Compound & Symmetry & Case & Theory & Result & experiment \\
\hline
WHfS2Te2 & P-3m1, No. 164 & at 3 GPa & r2SCAN+rVV10 & average DOS within approximately ±0.4 eV of the Fermi level 0.433 states/eV per atom & - \\
manganese aluminum germanide & Pmmn, No. 59 & udud magnetic order & SOGGA & average DOS within approximately ±0.4 eV of the Fermi level 0.835 states/eV per atom; maximum atom-resolved spin moment 2.088 Bohr magnetons & MnAlGe (P4/nmm): ordered moment = 1.4 μB (powder, for Mn, neutron diffraction) \\